First-principles data

compound  symmetry  system  method  remark  calculated direct gap E_g,dir [eV]  measured
monoclinic PdN6H12O4  #12  +3.6% biaxial strain parallel to (001), zero out-of-plane strain  rev-vdW-DF2  doubtful: the gap is so narrow that the bands may be crossed or inverted  0.080  -
orthorhombic LaYAl2O6  #44  -  PBE0@PBE  -  6.806  -
orthorhombic silver copper sulfide  #63  -1.2% [100] uniaxial strain  HSEsol  -  0.910  unstrained AgCuS (room-temperature orthorhombic (beta), Cmc21): band gap = 0.9 eV (optical diffuse reflectance)
SnSe2  Ibam  -  DFT-PBE  -  1.536  SnSe2 (P-3m1): smallest direct gap = 1.62 eV (optical measurement)
cubic antiperovskite Ba3NAs  -  uniaxial [111] strain of +1%, laterally clamped  PBE0  -  0.887  -
trigonal In2GaAl3N6  #157  -2.4% [0001] uniaxial strain  RPBE  -  1.758  -
monoclinic BiSbSe2Br2  #11  using the BiSbSe2I2 cell parameters  PBE+D3(BJ)  -  1.406  -
Cs2PdBr3Cl  Amm2  -  optB88-vdW  -  1.214  -
tetragonal Ge2ZrSiO6  #123  -  DFT-PBE  -  1.269  -
cubic perovskite lead titanate  -  starting symmetry: Pmmm  hybrid DFT (HSE06)  -  2.778  -
triclinic SnSSe  #1  -  DFT-PBEsol  -  1.276  -
orthorhombic InGaO3  #62  -  hybrid DFT (HSE06)  -  3.039  InGaO3 (β-Ga2O3 type, C2/m): band gap = 3.3 eV (approximate)
orthorhombic GeSi4C5  #44  using the SnSi4C5 cell parameters  GFN1-xTB (tight binding)  -  2.167  -
monoclinic antimony selenide  #12  -  PBE0  doubtful: the step to a band edge, which was taken from another method's bands, may not hold here  1.122  Sb2Se3 (phase not stated): smallest direct gap = 1.17 eV (polycrystal, stoichiometric)
VReS4  -  two-dimensional crystal, uniaxial strain of +1.5% parallel to the shortest primitive vector  optB88-vdW  -  1.278  -
cubic Al3InP4  #215  -  DFT (LDA)  -  1.612  -
trigonal Ca2BrI3  #156  using the Pb2BrI3 cell parameters  HSE06@PBE  -  5.088  -
orthorhombic Sn2ZrTiO6  #38  -  DFT (LDA)  -  1.905  -
hexagonal MgAl2SiO6  #187  under 3 GPa pressure  HSE03  -  2.823  -
rhombohedral Sn3PO4F3  #146  -  HSE06@PBE  -  5.022  band gap = 4.31 eV (powder, 295 K, diffuse reflectance)
alpha-PbO2-type GeO2  Pbcn  -  DFT (r2SCAN)  -  2.813  GeO2 (rutile, P42/mnm): band gap = 4.68 eV (10 K, optical absorption)
GeSi3O8  C2/m  +1% biaxial strain in the (100) plane  DFT-PBE  -  3.353  -
monoclinic Na2LaLuS4  #12  -  HSE06@PBE  -  3.513  -
Li2TaNbO6  C2  +1.2% uniaxial strain along [010]  DFT-PBEsol  -  3.824  -
trigonal Al3PAs2  #156  -  DFT-PBE  -  2.010  -
trigonal GaAlN2  #156  under biaxial strain of -2.4% in the (10-10) plane  GW (G0W0 from PBE)  -  4.107  -
trigonal TiSnS4  #164  under biaxial strain of +1.6% in the (0001) plane  hybrid DFT (HSE06)  -  1.121  -
rhombohedral Li2BiNbO6  #148  under biaxial strain of -1% in the (0001) plane  HSE06@PBE  -  3.018  -
berndtite (tin disulfide)  #164  under biaxial strain of -2.4% in the (0001) plane  DFT (LDA)  -  1.860  unstrained SnS2 (CdI2 type, P-3m1): smallest direct gap = 2.88 eV (single crystal, forbidden direct transitions, optical absorption)
rhombohedral alumina  #148  -  r2SCAN+rVV10  -  6.637  Al2O3 (α, R-3c): band gap = 8.8 eV (300 K)
wurtzite zinc telluride  -  under 6 GPa pressure  GW (G0W0 from PBE)  -  2.561  ZnTe (P63mc): band gap = 2.3 eV (nanostructure, micro-photoluminescence of single nanowires at room temperature)
rhombohedral In4AlP5  #160  -  DFT-PBE  -  0.766  Al0.2In0.8P (P63mc): band gap = 1.8 eV (nanostructure, 300 K, broad cathodoluminescence peak assigned to the shell)